{"compound": "WP", "space_group": "P63/mmc", "method": "r2SCAN", "volume [Å³ per atom]": 14.5, "lab value": "WP (Pnma): volume 14.39 Å³/atom (diffraction)"}
{"compound": "PdPtTi₂Si₄", "space_group": "Pm", "system": "ε_[010] = +2%, uniaxial", "method": "r2SCAN", "volume [Å³ per atom]": 14.8}
{"compound": "tau-MnAl", "space_group": "P4/mmm", "method": "PBE", "volume [Å³ per atom]": 13.3}
{"compound": "Hg₆SSe₂Te₃", "space_group": "P3m1", "method": "PBEsol", "volume [Å³ per atom]": 31.1}